First-principles data

r²SCAN+rVV10 run on PbSnCo2Mn2Zr2 [Pmn2_1, no. 31], 2/2 SL (remark: doubtful: the cells may be in different spin or electronic states, so their differences needn't come from the stated change) finished: magnetic moment per atom = 1.13 μ_B/atom
WC run on SnFe4Mn2Si [P4/mmm, no. 123], 1/1 SL finished: magnetic moment per atom = 0.77 μ_B/atom
OFR2 run on L12 Ni3Mn finished: magnetic moment per atom = 1.26 μ_B/atom [experimental value: saturation moment per atom = 1.1 μB (Cu3Au(L1_2) type, ordered, extrapolated to 0 K, highest reported value)]
DFT-r2SCAN run on CdMnSe2 [P-6m2, no. 187], 4/4 SL (remark: not the ground state) finished: magnetic moment per atom = 1.25 μ_B/atom
DFT-r2SCAN run on cubic Laves phase Al2Gd finished: magnetic moment per atom = 2.53 μ_B/atom [experimental value: saturation moment per atom = 2.3 μB (MgCu2 type (C15), 0 K)]
DFT-PBEsol run on CoIrGe [P4/nmm, no. 129] finished: magnetic moment per atom = 0.36 μ_B/atom
DFT-PBEsol run on Sn2AuCuU2 [P-6m2, no. 187], 1/1 SL finished: magnetic moment per atom = 0.85 μ_B/atom
r²SCAN+SOC run on Al4FeMn [P4/mmm, no. 123] finished: magnetic moment per atom = 0.53 μ_B/atom
WC run on Ir6FeCr [P4/mmm, no. 123], 1/1 SL finished: magnetic moment per atom = 0.45 μ_B/atom
PBEsol+SOC run on GaAl4Mn2Ge [P-6m2, no. 187], 1/1 SL finished: magnetic moment per atom = 0.12 μ_B/atom
SCAN+rVV10 run on Mo2MnMgO8 [P-1, no. 2], 2/2 SL (remark: not the ground state) finished: magnetic moment per atom = 0.42 μ_B/atom
vdW-DF-cx run on Mn2PdCo [R-3m, no. 166] finished: magnetic moment per atom = 1.94 μ_B/atom
PBE0 run on CaMnO2 [P4/mmm], 1 + 1 superlattice (remark: not the ground state) finished: magnetic moment per atom = 1.25 μ_B/atom
DFT (LDA) run on Co2Rh2RuAg [Pm, no. 6], 2/2 SL finished: magnetic moment per atom = 0.55 μ_B/atom
OFR2 run on Ni3Ru2Ca [P6/mmm, no. 191] finished: magnetic moment per atom = 0.51 μ_B/atom
DFT-r2SCAN run on Er2SbSe [R-3m] (remark: doubtful: the cells may be in different spin or electronic states, so their differences needn't come from the stated change) finished: magnetic moment per atom = 1.26 μ_B/atom
DFT-r2SCAN run on Co4NiPt [Pmn21], 2 + 2 superlattice finished: magnetic moment per atom = 1.42 μ_B/atom
PBEsol+SOC run on NiCoRh6 [P4/mmm, no. 123], 1/1 SL finished: magnetic moment per atom = 0.54 μ_B/atom
PBEsol+U run on LaCmBr3Cl3 [P-6], 1 + 1 superlattice finished: magnetic moment per atom = 0.88 μ_B/atom
DFT (LDA) run on post-perovskite IrCaO3 finished: magnetic moment per atom = 0.00 μ_B/atom [experimental value: saturation moment per atom = 0.008 μB (polycrystal, 5 K, SQUID magnetometry)]
DFT-r2SCAN run on FeV2 [I4/mmm, no. 139] (remark: doubtful) finished: magnetic moment per atom = 0.09 μ_B/atom
DFT-r2SCAN run on CoTeS [Pmn2_1, no. 31] finished: magnetic moment per atom = 0.33 μ_B/atom
TM run on RuFeV2 [Pmmm, no. 47], 3/3 SL finished: magnetic moment per atom = 0.32 μ_B/atom
DFT-PBEsol run on UPS [P4/nmm, no. 129] finished: magnetic moment per atom = 0.67 μ_B/atom [experimental value: saturation moment per atom = 0.3433 μB (single crystal, 20 K, vibrating-sample magnetometry)]
optPBE-vdW run on VZn2Se2S2 [C2, no. 5], 1/1 SL finished: magnetic moment per atom = 0.14 μ_B/atom
DFT-PBEsol run on Ni4Co4N [Pmm2, no. 25], 2/2 SL finished: magnetic moment per atom = 0.81 μ_B/atom
DFT-r2SCAN run on CoNiCuSn [Amm2], 1 + 1 superlattice finished: magnetic moment per atom = 0.41 μ_B/atom
DFT-HSE06 run on RuCoFeGe [F-43m, no. 216], 1/1 SL finished: magnetic moment per atom = 1.25 μ_B/atom [experimental value: RuCoFeGe (F-43m): saturation moment per atom = 1.25 μB (5 K, isothermal magnetisation)]
DFT-r2SCAN run on UCaSi4 [I-4m2, no. 119], 1/1 SL (remark: doubtful: it relaxed to a cell whose proportions differ from the given one's by over 8%) finished: magnetic moment per atom = 0.49 μ_B/atom
DFT-PBEsol run on Fe3Ge [Pm-3n, no. 223] finished: magnetic moment per atom = 1.69 μ_B/atom [experimental value: Fe3Ge (P63/mmc): net moment = 1.64 μB/atom (give or take 0.09, at 5 K, by vibrating-sample magnetometry, on a polycrystal)]
DFT-PBEsol run on Gd3InO [Pm-3m] finished: magnetic moment per atom = 4.22 μ_B/atom
HSE12s run on Ni8N [Fm-3m, no. 225] finished: magnetic moment per atom = 0.76 μ_B/atom